Calculated properties

BST50 in P4/mmm, (1 0 1) surface plane, terminated by half a layer of BaO, with TiO2 beneath, from the bulk band edges
functional: r²SCAN
ionization potential (IP): 5.7 eV

monoclinic HfO2 in P21/c, Ba on Hf's site next to S on O's site
functional: r²SCAN
metastable (3+/2+) triple donor level above the valence band: 0.40 eV
metastable (2+/1+) double donor level above the valence band: 2.30 eV
metastable (1+/0) donor level above the valence band: 0.76 eV
metastable (0/1-) acceptor level above the valence band: 2.30 eV
metastable (1-/2-) double acceptor level above the valence band: 1.64 eV

c-silicon, Au-Si pair (Au_Si–Si_i)
functional: r²SCAN
remark: Au_Si–Si_i(+1) has rearranged away from the named sites
binding energy Eb (energy released on pairing) for Au_Si[1-] + Si_i[2+] → (Au_Si-Si_i)[1+]: 3.16 eV

lanthanum metaborate in C2/c, B self-interstitial (B_i)
functional: r2SCAN with HSE06 band edges
remark: further charges may be stable
number of unpaired electrons in the +3 charge state: 0.00
number of unpaired electrons in the +1 charge state: 0.00
number of unpaired electrons in the -1 charge state: 0.00
number of unpaired electrons in the -2 charge state: 1
number of unpaired electrons in the -3 charge state: 0.00

Mg2Al2Se5 in P-3m1, Mg vacancy, in the growth that favours it most
functional: r2SCAN+rVV10 with HSE06 band edges
formation energy E_f of the defect with charge +3 for a Fermi level at the top of the valence band: 1.28 eV
formation energy E_f of the defect with charge +2 for a Fermi level at the top of the valence band: 1.36 eV
formation energy E_f of the defect with charge -1 for a Fermi level at the top of the valence band: 2.23 eV
formation energy E_f of the defect with charge -2 for a Fermi level at the top of the valence band: 3.33 eV

La2Rh3IrGe4 in P-4m2, (1 0 1) surface plane, terminated by half a layer of La, with 2 Rh beneath
functional: r²SCAN
E_vac − EF: 3.1 eV

Na2PdO2 in Immm, Ca on Na's site
functional: r2SCAN with HSE06 band edges
remark: further charges may be stable
(1+/0) donor level above the valence band: 1.93 eV
(1+/0) donor level below the conduction band: 1.18 eV

monoclinic dysprosium oxide in C2/m, (1 0 0) surface plane, O-terminated, with Dy beneath, from the bulk band edges
functional: r²SCAN
remark: 4f levels left out
E_vac − E_CBM: 1.1 eV

orthorhombic scandium tungstate, W self-interstitial (W_i)
functional: HSE06
(1+/0) donor level above the valence band: 4.68 eV
(1+/0) donor level below the conduction band: 1.07 eV
(0/1-) acceptor level above the valence band: 4.88 eV
(0/1-) acceptor level below the conduction band: 0.87 eV

CaFe2Cu2Al8 in I4/mmm, random substitutional alloy
functional: r²SCAN
average magnitude of the local Fe spin moment (atomic spheres): 2.04 Bohr magnetons

tetragonal barium peroxide
functional: r²SCAN
atomic volume: 17 Å³/atom
experiment: volume = 16.52 Å³/atom (diffraction)

chalcopyrite copper indium diselenide, substitutional Mg impurity at the Cu site (Mg_Cu), in the growth that favours it most
functional: r2SCAN with HSE06 band edges
remark: further charges may be stable
formation energy E_f of the defect with charge +1 for a Fermi level at the top of the valence band: -0.38 eV
formation energy E_f of the defect with charge 0 for a Fermi level at the top of the valence band: 0.37 eV